First-principles data

crystal & symmetry & system & functional & remark & result & expt. \\
\hline
HgCePd & P$\bar{6}$2m, No. 189 & - & PET-OMat-S (machine-learned potential) & - & ΔE$_{f}$ -0.60 eV atom⁻¹ & - \\
Re1 S3 Se1 V1 & P3m1, no. 156 & same cell size and shape as SnReS$_3$Se & HSE06 & - & largest on-site spin moment 1.373 Bohr magnetons & - \\
cubic K$_{2}$ReCl$_{6}$ & - & - & PBE & not the ground state & VRH Poisson's ratio 0.284; aggregate compressional wave velocity V$_{P}$ 2.578 km/s; polycrystalline shear wave velocity 1.417 km/s; elastic-constant Debye temperature T$_{D}$ 154.2 K & - \\
TaW$_{3}$ & Cmmm, No. 65 & - & PBEsol & - & DOS near E$_{F}$ (about ±0.2 eV) 0.373 states/eV per atom; average v$_{F}$ 7.493 10⁵ m/s & - \\
WZrRuN$_{3}$ & P$\bar{6}$, No. 174 & lattice fixed to that of TaZrRuN$_{3}$ & r2SCAN & - & DOS near E$_{F}$ (about ±0.2 eV) 0.700 states/eV per atom & - \\
LaMnSbO & P4/nmm, No. 129 & - & r2SCAN & not the ground state & theoretical bandgap 0.00 eV & - \\
CrSbS$_{3}$ & - & atomically thin sheet, -1.2% in-plane biaxial strain & LDA & doubtful & work function Φ 5.26 eV & - \\
PdNiGeSi & Pm, No. 6 & +1.5% (001) biaxial strain & SevenNet-0 (machine-learned potential) & doubtful: it relaxed to a cell whose proportions differ from the given one's by over 8% & E$_{strained}$ − E$_{unstrained}$ 2.445 meV atom⁻¹; average in-plane stress (tensile positive) 1.768 GPa & - \\
ZnSnPSb & Pmm2 & - & PBEsol & - & average volume per atom 26.4 Å^3/atom & - \\
YCd4PO4 & P4/mmm & +2.4% biaxial strain in the (001) plane, other dimensions held & PBE & - & average nearest-neighbour interatomic distance 2.340 Å; d$_{min}$(O–first shell) 2.226 Å; maximum first-shell bond length around oxygen 2.386 Å & - \\
Pd$_{2}$AuAgZn$_{2}$ & P$\bar{6}$m2, No. 187 & - & rSCAN & - & DOS near E$_{F}$ (about ±0.2 eV) 0.266 states/eV per atom & - \\
NbW$_{3}$S$_{4}$Se$_{4}$ & Pm, No. 6 & - & PBE+D3(BJ) & - & ΔE$_{f}$ -0.82 eV atom⁻¹ & - \\
Hf2ZrNbSe8 & P-4m2 & - & PBEsol & - & theoretical density 7.231 g/cm3; average nearest-neighbour interatomic distance 2.642 Å; lattice parameter a 4.534 Å; c 13.10 Å & - \\
Sc$_{2}$InN$_{3}$ & Immm, No. 71 & +2.4% (001) biaxial strain, out-of-plane dimension fixed & PET-OMAD-S (machine-learned potential) & without LO-TO splitting & highest optical phonon frequency at Γ 517 1/cm & - \\
ZnHfP$_{2}$ & R3m, No. 160 & 4 GPa & HSE06@PBE & - & theoretical lowest direct band-gap energy E$_{dir}$ 2.355 eV & - \\
VFe & Pm$\bar{3}$m, No. 221 & - & PBEsol & - & DOS near E$_{F}$ (about ±0.2 eV) 1.335 states/eV per atom; average v$_{F}$ 2.818 10⁵ m/s; DOS spin polarization near E$_{F}$ 62.36 %; Hill shear modulus 61.73 GPa; Young's modulus (Voigt–Reuss–Hill average) 170.3 GPa; C$_{11}$ 296.3 GPa & shear modulus = 65.6 GPa (ultrasonic pulse-echo) \\